Calculated properties

Al2Ga2PAs3 (space group Fmm2, #42) (-1.5% isotropic strain within the (001) plane) was studied in DFT-PBEsol, where its lowest zone-centre optic mode frequency (negative when imaginary) equals 83.88 cm^-1, its average high-frequency dielectric constant equals 10.77 and its zero-frequency electronic refractive index (directional average) equals 3.282.

Within DFT-PBEsol, InCrLi2O4 (space group C2/m, #12) is found to have a ρ_calc of 5.177 g cm⁻³, an average nearest-neighbor distance ⟨dNN⟩ of 2.097 angstrom, a lattice constant a of 5.183 angstrom, a b-axis lattice constant of 3.030 angstrom, a unit-cell parameter c of 10.11 angstrom and a β angle of the conventional unit cell of 98.69 degrees.

Ru2Nb5Ta (space group I4/mmm, #139) was studied in DFT-HSE06 (remark: without LO-TO splitting), where its top zone-centre optical mode equals 254 cm^-1.

Ta2NiAl3 (space group P63/mmc) was studied in PET-OMat-S (machine-learned potential), where its elastic modulus C44 equals 115.9 GPa, its Poisson's ratio νH in the Hill approximation equals 0.217, its longitudinal wave speed cL in a polycrystal equals 5.879 km/s, its polycrystalline transverse sound velocity equals 3.533 km/s and its Debye temperature from elastic constants equals 474.1 K.

Within DFT-PBEsol, PdAg3 (space group I4/mmm, #139) is found to have an electronic density of states near the Fermi level (within about 0.2 eV) of 0.289 states/eV per atom and a Fermi velocity averaged over the Fermi surface of 10.24 10⁵ m/s.

Within HSEsol, BaZn2P2 (space group Fmmm) is found to have an electronic density of states near the Fermi level (within about 0.4 eV) of 0.256 states/eV per atom.

Within N12, RuYKH6 (space group F-43m, #216) (remark: doubtful) is found to have a hole eff. mass (directional harmonic avg.) of 5.629 m0.

IrNi (space group Pmmn) was studied in DFT-HSE06, where its formation energy from the elements equals 0.12 eV atom⁻¹.

Within DFT-PBEsol, Cs2NaInH6 (space group Fm-3m) (at 4.5 GPa) is found to have a static εr of 9.0.

Within PET-OMat-S (machine-learned potential), Ga2SbAs (space group R3m) (4 + 4 superlattice) is found to have an orientation-averaged phonon thermal conductivity at room temperature of 12.11 W/m·K, an in-plane (⊥ c) lattice thermal conductivity at room temperature of 13.77 W/m·K, a c-axis lattice thermal conductivity at room temperature of 8.797 W/m·K and a mean κ_lat of the monoisotopic crystal at room temperature of 12.29 W/m·K.

Within DFT-PBEsol, Al3CuP2Se2 (space group P-4m2, #115) is found to have a theoretical band gap of 0.87 eV.

Cd3GeN (space group Pm-3m, #221) (at the lattice parameters of Mg3GeN) was studied in r2SCAN+SOC, where its electronic density of states near the Fermi level (within about 0.2 eV) equals 0.362 states/eV per atom.

Within MACE-MPA-0 (machine-learned potential), SrEuSb2As2 (space group Pm, #6) is found to have an incompressibility of 35 GPa.

AgAuTi4 (space group P4/mmm, #123) was studied in DFT-HSE06, where its electronic density of states near the Fermi level (within about 0.2 eV) equals 0.325 states/eV per atom.

Sc5InYN7 (space group R3m) was studied in DFT-PBEsol, where its volume equals 11.8 A^3/atom.

MnNi5 (space group P-6m2) was studied in DFT-PBEsol, where its elastic modulus C13 equals 142.0 GPa, its elastic modulus C33 equals 418.7 GPa, its elastic modulus C44 equals 74.87 GPa, its highest spin magnetic moment among all atomic sites equals 0.668 Bohr magnetons, its Poisson's ratio νH in the Hill approximation equals 0.323 and its longitudinal wave speed cL in a polycrystal equals 6.278 km/s.

CsKNa2Se2 (space group P4mm) was studied in PET-OMAD-S+D3(BJ) (machine-learned potential), where its elastic modulus C44 equals 8.02 GPa, its Poisson's ratio νH in the Hill approximation equals 0.307, its longitudinal wave speed cL in a polycrystal equals 3.249 km/s, its polycrystalline transverse sound velocity equals 1.716 km/s and its Debye temperature from elastic constants equals 186.3 K.

Within r2SCAN-L, CsO4I (space group F-43m, #216) is found to have a volume of 24.4 A^3/atom. Experiment gives CsO4I (Pnma) a volume of 21.20 Å³/atom (diffraction).

Sc6TeO12 (space group R-3, #148) was studied in DFT-r2SCAN, where its volume equals 11.4 A^3/atom.

Ti3C2 (space group P-3m1, #164) was studied in DFT-r2SCAN, where its electronic density of states near the Fermi level (within about 0.2 eV) equals 0.667 states/eV per atom, its direction-averaged ωp equals 3.155 eV, its basal-plane Drude plasma energy ħω_p equals 3.489 eV, its c-axis Drude plasma frequency equals 2.346 eV, its ρ0λ averaged over transport directions equals 14.71 10⁻¹⁶ Ω m² and its ρλ perpendicular to the c-axis equals 11.84 10⁻¹⁶ Ω m².

Within DFT-HSE06, In2ZnO4 (space group Cmcm, #63) is found to have a ρ_calc of 7.291 g cm⁻³, an average nearest-neighbor distance ⟨dNN⟩ of 2.124 angstrom, a lattice constant a of 3.077 angstrom, a b-axis lattice constant of 10.27 angstrom, a unit-cell parameter c of 10.35 angstrom and a ⟨dNN⟩ (In site, 6-fold coordination) of 2.177 angstrom.

Cu4ZnNb (space group F-43m, #216) was studied in DFT-r2SCAN, where its volume equals 13.0 A^3/atom.

Mo3Ta (space group Immm, #71) (applied [010]–[001] shear of +1.5%) was studied in EAM (force field), where its lowest zone-centre optic mode frequency (negative when imaginary) equals 138.2 cm^-1.

Within MACE-MPA-0+D3(BJ) (machine-learned potential), Sc2MgSe4 (space group I-42m, #121) is found to have an incompressibility of 32 GPa.